Computed values

We ran DFT-PBEsol on Pb3CGe2 (I-4m2) (remark: without LO-TO splitting) and found that its highest Γ-point phonon frequency is 394 1/cm.
When HgS4Sn2Zn (C2/m) is calculated with DFT-PBEsol (remark: without LO-TO splitting), the highest Γ-point phonon frequency is 353 1/cm.
When Cd3Se4Zn (Amm2) is calculated with DFT-r2SCAN (remark: without LO-TO splitting), the highest Γ-point phonon frequency is 195 1/cm.
When GeLi2SSe3Sn (Cm) (ε_biax = -1.6% in the (100) plane) is calculated with DFT-PBEsol (remark: without LO-TO splitting), the highest Γ-point phonon frequency is 395 1/cm.
When Br2O2Sr2Zn (C2/m) is calculated with r2SCAN+D3(BJ)-ATM (remark: without LO-TO splitting), the highest Γ-point phonon frequency is 699 1/cm.
We ran DFT-r2SCAN on CsCl-type MnPd (ε_biax = +2.4% in the (001) plane) (remark: not the ground state; without LO-TO splitting) and found that its highest Γ-point phonon frequency is 203 1/cm.
When Cd4SSeTe2 (R3m) (ε_biax = -1% in the (0001) plane) is calculated with DFT-HSE06 (remark: without LO-TO splitting), the highest Γ-point phonon frequency is 269 1/cm.
When Al5P2As2Bi (R3m) is calculated with DFT-r2SCAN (remark: without LO-TO splitting), the highest Γ-point phonon frequency is 441 1/cm.
When LiNbO3-type MgO3Sn is calculated with DFT-r2SCAN (remark: without LO-TO splitting), the highest Γ-point phonon frequency is 699 1/cm.
We ran DFT-PBEsol on LiScIrSb (F-43m) (remark: without LO-TO splitting) and found that its highest Γ-point phonon frequency is 373 1/cm.
We ran SevenNet-0 (machine-learned potential) on Bi3IO4 (P4/mmm) (remark: without LO-TO splitting) and found that its highest Γ-point phonon frequency is 490 1/cm.
We ran DFT-r2SCAN on Au3Br6CsNa2 (C2/m) (remark: without LO-TO splitting) and found that its highest Γ-point phonon frequency is 248 1/cm.
When In3Ga3SSe5 (Cm) is calculated with rVV10 (remark: without LO-TO splitting), the highest Γ-point phonon frequency is 290 1/cm.
We ran PET-MAD-S 1.6+D3(BJ) (machine-learned potential) on ClH6IO2 (R3m) (-3% equibiaxial strain in (0001), other strain components zero) (remark: without LO-TO splitting) and found that its highest Γ-point phonon frequency is 3009 1/cm.
When Cd2Cs2SSe2 (C2/m) is calculated with DFT (LDA) (remark: without LO-TO splitting), the highest Γ-point phonon frequency is 343 1/cm.
When Hf2W (I4/mmm) is calculated with DFT-PBEsol (remark: without LO-TO splitting), the highest Γ-point phonon frequency is 151 1/cm.
We ran PET-MAD-S 1.6 (machine-learned potential) on HfN2Zn (R-3m) (remark: without LO-TO splitting) and found that its highest Γ-point phonon frequency is 641 1/cm.
When MgSbTl (P4/nmm) is calculated with DFT (LDA) (remark: without LO-TO splitting), the highest Γ-point phonon frequency is 239 1/cm.
We ran DFT-HSE06 on IrSiY2 (Amm2) (remark: without LO-TO splitting) and found that its highest Γ-point phonon frequency is 336 1/cm.
We ran PET-OMat-S (machine-learned potential) on As2CaMn2 (P-3m1) (remark: not the ground state; without LO-TO splitting) and found that its highest Γ-point phonon frequency is 274 1/cm.
We ran PET-MAD-S 1.6 (machine-learned potential) on Ca2SnO4 (Pbam) (+3% biaxial strain in the (001) plane, other dimensions held) (remark: without LO-TO splitting) and found that its highest Γ-point phonon frequency is 575 1/cm.
We ran r2SCAN+rVV10 on MoSTe (C2/m) (on the lattice of HfSTe) (remark: without LO-TO splitting) and found that its highest Γ-point phonon frequency is 271 1/cm.
We ran DFT-PBEsol on Ca2SeH2 (I4/mmm) (on the lattice of Sr2SeH2) (remark: without LO-TO splitting) and found that its highest Γ-point phonon frequency is 869 1/cm.
When CuPt (Pm-3m) is calculated with DFT-r2SCAN (remark: without LO-TO splitting), the highest Γ-point phonon frequency is 212 1/cm.
When antiperovskite AlCTi3 (ε_biax = +1.2% in the (001) plane) is calculated with HSE03 (remark: without LO-TO splitting), the highest Γ-point phonon frequency is 726 1/cm.
When magnesite (CMgO3) (at p = 15 GPa) is calculated with DFT-PBEsol (remark: without LO-TO splitting), the highest Γ-point phonon frequency is 1513 1/cm. Measurements on CMgO3 (R-3c) at ambient pressure find a highest zone-centre phonon of 1446 cm⁻¹ (single crystal, Raman).
When rhombohedral S (R-3) (at p = 1 GPa) is calculated with r2SCAN+D3(BJ) (remark: without LO-TO splitting), the highest Γ-point phonon frequency is 472 1/cm. Experimentally, S (R-3) at ambient pressure has a highest zone-centre phonon of 471 cm⁻¹ (183 K, Raman).
When AuPd2Zn3 (P4/mmm) (ε_biax = +1% in the (001) plane) is calculated with DFT-r2SCAN (remark: without LO-TO splitting), the highest Γ-point phonon frequency is 193 1/cm.
When As2SiZn (R3m) (at p = 6 GPa) is calculated with DFT (LDA) (remark: without LO-TO splitting), the highest Γ-point phonon frequency is 467 1/cm.
We ran DFT-PBEsol on Cu3PS4 (Pmn2_1) (ε_biax = +0.8% in the (001) plane) (remark: without LO-TO splitting) and found that its highest Γ-point phonon frequency is 484 1/cm. In the lab, unstrained Cu3PS4 (Pmn21) shows a highest zone-centre phonon of 539 cm⁻¹ (298 K, A' mode, IR and Raman).
When CSi5 (P3m1) is calculated with DFT (LDA) (remark: without LO-TO splitting), the highest Γ-point phonon frequency is 737 1/cm.
When CMo2Si (P6_3/mmc) is calculated with DFT-r2SCAN (remark: without LO-TO splitting), the highest Γ-point phonon frequency is 588 1/cm.